compound; symmetry; case; functional; cell volume per atom [A^3/atom]; measured
MnV2O6; C2/m, No. 12; -; MACE-MPA-0 (machine-learned potential); 15; -
TiFe3Co2; Cmmm, No. 65; (010) in-plane biaxial strain of -3%; EAM (force field); 12; -
Cd4S2SeTe; Pm, No. 6; at a pressure of 1.5 GPa; PBE+D3(BJ); 28; -
Ni; Im-3m, No. 229; at a pressure of 2.5 GPa; LDA; 10; Ni (Fm-3m) at ambient pressure: volume 10.94 Å³/atom (293 K, diffraction)
ordered Ga0.5Al0.5N; Pmn21, No. 31; (001) in-plane biaxial strain of +1.6%; PBE; 11; -
La2NiAlO6; P4/mmm, No. 123; -; PET-OMat-S (machine-learned potential); 11; -
Heusler TaCo2Sn; -; -; MACE-MPA-0 (machine-learned potential); 14; -
KScPb2O6; Amm2, No. 38; at a pressure of 10 GPa; r2SCAN; 14; -
TaSn3Se8; P2/m, No. 10; -; r2SCAN+D3(BJ); 26; -
double perovskite Ba2ScNbO6; Fm-3m, No. 225; -; SevenNet-0+D3(BJ) (machine-learned potential); 14; -
α-AlF3; R-3c; -; PBEsol; 11; volume 10.92 Å³/atom (diffraction)
HgCd5Se2Te4; P3m1, No. 156; -; PBEsol; 32; -
ordered PtS0.5Se1.5; P2/m, No. 10; -; PBE+D3(BJ); 19; -
InGa3TeSe3; P3m1, No. 156; (0001) in-plane biaxial strain of -0.75%; r2SCAN+rVV10; 27; -
Ni6AuCu2Sn3; P-3m1, No. 164; (0001) in-plane biaxial strain of +1%; PBEsol; 13; -
ZrV3N4; Pm-3m, No. 221; -; LDA; 9; -
SnGeO2S2; Cmmm, No. 65; at a pressure of 16 GPa; revPBE+D3(BJ); 14; -
GaAl3N2P2; Pm, No. 6; -; PET-OMat-S (machine-learned potential); 15; -
TaNbSe8; P422; -; PET-MAD-S 1.6 (machine-learned potential); 23; -
SrLi4CTe; R3m, No. 160; at a pressure of 6 GPa; PET-OMat-S (machine-learned potential); 16; -
MgO; F-43m, No. 216; -; SevenNet-0+D3(BJ) (machine-learned potential); 12; MgO (Fm-3m): volume 9.35 Å³/atom (300 K, diffraction)
Cu2ZrP2; P-3m1, No. 164; (0001) in-plane biaxial strain of +0.8%; LDA; 15; -
Fe2CoPt; Immm; -; EAM (force field); 12; -
TaMoN2; P63/mmc, No. 194; (10-10) in-plane biaxial strain of +1.5%; PBE; 11; -